IrAlLi2O4 (P2/m, monoclinic) | DFT-PBEsol | m_e*: 0.98 m₀
Sn2Hf2O (P4/mmm, tetragonal) | LAK | density of states within about 0.2 eV of the Fermi energy: 0.349 states/eV per atom
SnCd4S5 (I4/mmm, tetragonal), at 2 GPa | DFT-HSE06 | density of states within about 0.2 eV of the Fermi energy: 0.063 states/eV per atom
SnNi6V (P4/mmm, tetragonal) | PET-OMat-S (machine-learned potential) | lowest q = 0 optical phonon frequency ν_opt (minus sign if imaginary): 115.6 cm-1
GaFe2Zr2 (C2/m, monoclinic) | DFT-r2SCAN | cell parameter a: 8.670 Å | length of lattice vector b: 5.141 Å | lattice parameter c: 4.045 Å | ρ: 7.577 g/cm3 | average nearest-neighbour interatomic distance: 2.420 Å | average distance between Ga and its 4 nearest neighbours: 2.531 Å
ZnV (P21/m, monoclinic) | optB88-vdW | calculated energy gap: 0.00 eV
TaMo3 (Fm-3m) | PET-OMat-S (machine-learned potential) | average volume per atom: 16.3 Å3/atom
3C-SiC (F-43m), +1.5% shear strain between [110] and [001] | AK13 | one-third of the trace of the high-frequency dielectric tensor: 6.389 | orientationally averaged refractive index in the long-wavelength limit: 2.528 [measured: unstrained SiC (F-43m): electronic permittivity = 6.52; unstrained SiC (cubic, F-43m): refractive index = 2.65 (at 589 nm)]
SnTi3 (Pm-3m, cubic), +1% uniaxial strain along [111] | vdW-DF-cx | average volume per atom: 17.5 Å3/atom
NbPtSi (P63mc) | SCAN+rVV10 | average volume per atom: 15.1 Å3/atom [measured: NbPtSi (Pnma): volume = 15.00 Å³/atom (diffraction)]
InAl3N2As2 (Cm) | DFT-r2SCAN | ΔH_f: -0.54 eV/atom
SnPbLa2O6 (R-3, rhombohedral) | DFT-PBEsol | static k value: 26.2
ZnCuAs (P63mc, hexagonal), +0.8% biaxial strain in the (11-20) plane | DFT-HSE06 (remark: without LO-TO splitting) | highest optical phonon frequency at Γ: 227 cm-1
GaInSc2N4 (Cm, monoclinic) | evGW0@PBEsol | calculated minimum direct energy gap: 2.473 eV
Ru4ZrMg (F-43m, cubic) | DFT-PBEsol | bulk modulus B: 215 GPa
MgLaPt2Zn2 (P-3m1) | DFT-HSE06 | second-order elastic constant C33: 137.9 GPa | second-order elastic constant C44: 33.27 GPa | ν_H: 0.327 | longitudinal wave velocity of the polycrystalline aggregate: 3.897 km/s | speed of sound (shear waves, polycrystal): 1.974 km/s | θ_D^el: 245.1 K
Al2ZnSc3 (P4/mmm, tetragonal), +3% biaxial strain in the (110) plane, other dimensions held | DFT-HSE06 | lowest q = 0 optical phonon frequency ν_opt (minus sign if imaginary): 110.3 cm-1
AlLa2Si2 (Immm, orthorhombic) | DFT-PBEsol (remark: without LO-TO splitting) | highest optical phonon frequency at Γ: 320 cm-1
Ir3V (P63/mmc, hexagonal) | DFT-PBEsol | ΔH_f: -0.51 eV/atom
Hg3Cd3Se2Te3S (Cm, monoclinic) | DFT-r2SCAN | average distance between Te and its 4 nearest neighbours: 2.817 Å | average distance between S and its 4 nearest neighbours: 2.615 Å
NaCl2F (P4/mmm) | DFT-PBEsol (remark: doubtful: two programs disagree under PBEsol) | static k value: 9.8
ScNaTe2 (P-421m), on the lattice of ScAgTe2 | DFT-HSE06 (remark: without LO-TO splitting) | highest optical phonon frequency at Γ: 277 cm-1
SnCuYSe2S (Cc, monoclinic), +2.4% biaxial strain in the (100) plane, other dimensions held | r²SCAN+rVV10 | calculated minimum direct energy gap: 1.587 eV
tetragonal scheelite bismuth vanadate (I41/a, tetragonal) | SG4 | calculated minimum direct energy gap: 2.137 eV
ZrC2 (P6/mmm, hexagonal) | DFT-HSE06 | density of states within about 0.2 eV of the Fermi energy: 0.249 states/eV per atom | mean Fermi velocity ⟨v_F⟩: 9.746 10⁵ m/s
Se2S (C2), +1% biaxial strain in the (010) plane | r²SCAN+rVV10 (remark: doubtful: it relaxed to a cell whose proportions differ from the given one's by over 8%) | calculated energy gap: 1.34 eV
TiTaC (Cm, monoclinic), on the lattice of TaVC | DFT-PBEsol | density of states within about 0.2 eV of the Fermi energy: 0.705 states/eV per atom
HfTe (P-6m2, hexagonal) | MS-PBEl | density of states within about 0.2 eV of the Fermi energy: 0.117 states/eV per atom
CdSb-type zinc monoarsenide, at 12 GPa | DFT-HSE06 | calculated energy gap: 0.88 eV [measured: ZnAs (Pbca) at ambient pressure: band gap = 0.9 eV (diffuse reflectance)]
Rh2Sb (Fm-3m, cubic) | DFT-PBEsol | second-order elastic constant C44: 52.64 GPa | ν_H: 0.358 | longitudinal wave velocity of the polycrystalline aggregate: 5.019 km/s | speed of sound (shear waves, polycrystal): 2.359 km/s | θ_D^el: 303.5 K
Hg2CdMg3S6 (C2/m, monoclinic) | DFT-HSE06 | average volume per atom: 24.4 Å3/atom
ReHfSi (P-62m, hexagonal) | DFT (LDA) | average volume per atom: 15.2 Å3/atom